Simulation summary

optB88-vdW predicts that triclinic C₁₆H₄F₆P₂Se₂ (P-1) has an electron effective mass of 4.71 electron masses.
SCAN+rVV10 gives tetragonal Sc₅PtAu₄ (P4/mmm) a calculated band gap of 0.0 eV.
r²SCAN predicts that monoclinic ordered Ba₀.₅Sr₀.₅Ga (P2₁/m) has a volume of 37 Å³ per atom.
PBEsol+SOC gives FeSn4 (P4/mcc) a density of states within about 0.4 eV of the Fermi level of 0.552 states/eV per atom.
DFT-LDA gives Pt5Ga3 (Pbam) (remark: doubtful: it includes the strain energy of another functional's geometry) a formation energy of -0.6 eV per atom.
PET-MAD-S 1.6 (machine-learned potential) gives monoclinic Sc₆PSb₅ (C2/m) a lowest optical phonon at the zone centre (negative if imaginary) of 71.70 cm⁻¹.
GGA-PBEsol predicts that rhombohedral ordered Sn₁.₅Si₁.₅C₄ (R3m) has a volume of 12 Å³ per atom.
HSE gives D019 WCo3 (P63/mmc) (+2.4% biaxial strain in the (0001) plane) (remark: doubtful) a volume of 12 Å³ per atom. As measured, unstrained WCo3 (P63/mmc) has a volume of 11.69 Å³/atom (diffraction).
DFT-LDA gives IrNiAg3Pt2 (Cm) a density of states within about 0.2 eV of the Fermi level of 1.221 states/eV per atom, a spin polarisation near the Fermi level of -31.17 % and a largest spin moment on one atom of 0.600 μB.
r²SCAN gives monoclinic GaAl₃P₂Sb₂ (Cm) (+3% (001) biaxial strain) an energy relative to the unstrained cell of 17.19 meV/atom and a mean in-plane stress, positive in tension of 3.612 GPa.
r2SCAN+rVV10 predicts that monoclinic C₆H₈N₂O₃ (C2/c) has an electron effective mass of 4.00 electron masses.
r²SCAN gives monoclinic CrOF₂ (C2/c) a mean distance from the Cr site to its 6 nearest neighbours of 1.870 Å.
SCAN gives L21 MnCo₂Si (+1.6% biaxial strain in (001), no Poisson relaxation) a density of states within about 0.2 eV of the Fermi level of 0.291 states/eV per atom, a mean Fermi velocity of 5.442 10⁵ m/s, a spin polarisation near the Fermi level of 98.40 % and a largest spin moment on one atom of 3.158 μB. In the lab, unstrained MnCo2Si (L21, Fm-3m) shows an ordered moment of 3.6 μB (for Mn).
rVV10 predicts that trigonal MnSeTe (P3m1) has a volume of 24 Å³ per atom.
SCAN+rVV10 gives B1 AlN (uniaxial strain ε = -1% along [110]) a volume of 8 Å³ per atom. Measurements on unstrained AlN (P63mc) find a volume of 10.43 Å³/atom (diffraction).
rVV10 predicts that Mo2Zr2S5Te3 (P3m1) (on the lattice of Mo2W2S5Te3) has a magnetic moment of 0.0 μB per atom.